Calculated properties

HfTi2N2 (space group #71) / MS-B86bl / density of states within about 0.2 eV of the Fermi energy 0.399 states/eV per atom
Y2ZrP3 (space group #139) / TPSS / density of states within about 0.2 eV of the Fermi energy 0.261 states/eV per atom
La2InSi (space group #225), on the lattice of La2InGa / HSE06 hybrid DFT / density of states within about 0.2 eV of the Fermi energy 0.666 states/eV per atom / Fermi velocity averaged over the Fermi surface 4.938 10⁵ m/s
AgGeSb (space group #186) / HSE06 hybrid DFT (remark: doubtful) / density of states within about 0.2 eV of the Fermi energy 0.294 states/eV per atom
Y2AlSi2 (space group Immm), -1% biaxial strain in the (001) plane / MS2 / density of states within about 0.2 eV of the Fermi energy 0.426 states/eV per atom
La4AsPI4 (space group #12) / rev-vdW-DF2 / density of states within about 0.2 eV of the Fermi energy 0.331 states/eV per atom
CaPtCu2 (space group R3m), on the lattice of CaNiCu2 / HISS / density of states within about 0.2 eV of the Fermi energy 0.290 states/eV per atom / Fermi velocity averaged over the Fermi surface 7.986 10⁵ m/s
Sc2RhNi (space group #123), on the lattice of Sc2RhPd / r2SCAN-L / density of states within about 0.2 eV of the Fermi energy 0.536 states/eV per atom / Fermi velocity averaged over the Fermi surface 4.909 10⁵ m/s
TaNbMo8 (space group #65), -1% biaxial strain in the (001) plane / r2SCAN+SOC / density of states within about 0.2 eV of the Fermi energy 0.437 states/eV per atom / ΔE vs. the undeformed cell 4.118 meV per atom / ⟨σ∥⟩ (tension positive) -4.173 GPa
samarium oxysulfide (space group #164) / DFT (PBEsol) / density of states within about 0.2 eV of the Fermi energy 2.988 states/eV per atom / spin polarization near the Fermi level 100 % / largest atomic spin magnetic moment 4.980 Bohr magnetons
1T-palladium ditelluride, +2% uniaxial strain along [11-20], other dimensions held / r2SCAN meta-GGA / density of states within about 0.2 eV of the Fermi energy 0.456 states/eV per atom / Fermi velocity averaged over the Fermi surface 6.393 10⁵ m/s / ΔE vs. the undeformed cell 3.381 meV per atom / longitudinal stress in uniaxial tension (+) or compression (−) 2.202 GPa
W2MoAl (space group #40) / HSE06 hybrid DFT / density of states within about 0.2 eV of the Fermi energy 0.353 states/eV per atom
GaGe (space group P4/nmm) / HSE06 hybrid DFT / density of states within about 0.2 eV of the Fermi energy 0.394 states/eV per atom
Rh3Ir (space group Pm-3m) / HSE06 hybrid DFT / density of states within about 0.2 eV of the Fermi energy 0.882 states/eV per atom / Fermi velocity averaged over the Fermi surface 6.542 10⁵ m/s
CaAu3SnGe (space group P-6m2) / r2SCAN meta-GGA / density of states within about 0.2 eV of the Fermi energy 0.413 states/eV per atom / C11 35.92 GPa / C12 111.4 GPa / C13 73.96 GPa / C33 144.9 GPa / C44 -0.20 GPa
TiNi2 (space group Fd-3m), +0.8% uniaxial strain along [001] / DFT-LDA / density of states within about 0.2 eV of the Fermi energy 1.332 states/eV per atom / ΔE vs. the undeformed cell 0.508 meV per atom / longitudinal stress in uniaxial tension (+) or compression (−) 1.686 GPa
dinickel silicide (space group #225), on the lattice of Ir2Si / HSE06 hybrid DFT / density of states within about 0.2 eV of the Fermi energy 0.349 states/eV per atom / spin polarization near the Fermi level 37.53 % / largest atomic spin magnetic moment 0.306 Bohr magnetons
HfTiMnPt (space group P4mm) / OFR2 / density of states within about 0.2 eV of the Fermi energy 0.594 states/eV per atom / Fermi velocity averaged over the Fermi surface 3.968 10⁵ m/s
omega-phase niobium / HSE06 hybrid DFT / density of states within about 0.2 eV of the Fermi energy 0.843 states/eV per atom / Fermi velocity averaged over the Fermi surface 5.397 10⁵ m/s
AuCu2In (space group #123), on the lattice of AuAg2In / HSE06 hybrid DFT / density of states within about 0.2 eV of the Fermi energy 0.251 states/eV per atom / Fermi velocity averaged over the Fermi surface 13.77 10⁵ m/s
InGa2Al (space group #166) / mBEEF / density of states within about 0.2 eV of the Fermi energy 0.400 states/eV per atom / Fermi velocity averaged over the Fermi surface 12.03 10⁵ m/s
HfRhSi2 (space group #31), on the lattice of HfNiSi2 / r2SCAN meta-GGA / density of states within about 0.2 eV of the Fermi energy 0.330 states/eV per atom
NbMoB2 (space group #38) / HSE06 hybrid DFT / density of states within about 0.2 eV of the Fermi energy 0.322 states/eV per atom / Fermi velocity averaged over the Fermi surface 6.686 10⁵ m/s
LaIrGa3 (space group #107) / HSE06 hybrid DFT / density of states within about 0.2 eV of the Fermi energy 0.489 states/eV per atom
TiRhCuAl (space group #216) / r2SCAN+rVV10 / density of states within about 0.2 eV of the Fermi energy 0.742 states/eV per atom / Fermi velocity averaged over the Fermi surface 3.092 10⁵ m/s / Drude ħω_p (rms average over x, y and z) 3.919 eV / ρ × λ (directional average) 10.68 10⁻¹⁶ Ω m²
TiNb2RuN2 (space group #44), on the lattice of TiMo2RuN2 / MS-PBEl / density of states within about 0.2 eV of the Fermi energy 0.436 states/eV per atom
CdY3N (space group Pm-3m) / HSE06 hybrid DFT / density of states within about 0.2 eV of the Fermi energy 0.342 states/eV per atom / Voigt–Reuss–Hill shear modulus 67.98 GPa / Young's modulus (Voigt–Reuss–Hill average) 161.9 GPa / C11 169.4 GPa / C12 46.23 GPa / C44 72.61 GPa
RhCu2In (space group I-4m2), on the lattice of RhZn2In / DFT-LDA / density of states within about 0.2 eV of the Fermi energy 0.485 states/eV per atom / Fermi velocity averaged over the Fermi surface 5.740 10⁵ m/s
Sc3CuAl3Si2 (space group P-62m) / rSCAN / density of states within about 0.2 eV of the Fermi energy 0.481 states/eV per atom
Au2ScF5 (space group Immm), at 6 GPa / DFT (PBEsol) / density of states within about 0.2 eV of the Fermi energy 0.379 states/eV per atom
PtGaSi (space group P4/nmm) / r2SCAN meta-GGA / density of states within about 0.2 eV of the Fermi energy 0.330 states/eV per atom / Drude ħω_p (rms average over x, y and z) 6.640 eV / ωp (basal plane) 6.954 eV / c-axis unscreened plasma energy 5.964 eV / ρ × λ (directional average) 11.26 10⁻¹⁶ Ω m² / resistivity–mean free path product in the basal plane 10.30 10⁻¹⁶ Ω m²
Fe2AlB2 MAB phase / HSE06 hybrid DFT / density of states within about 0.2 eV of the Fermi energy 0.147 states/eV per atom / spin polarization near the Fermi level 6.12 % / largest atomic spin magnetic moment 1.797 Bohr magnetons [experiment: ordered moment = 1.19 μB (powder, for Fe, 2 K, saturation magnetization per Fe atom)]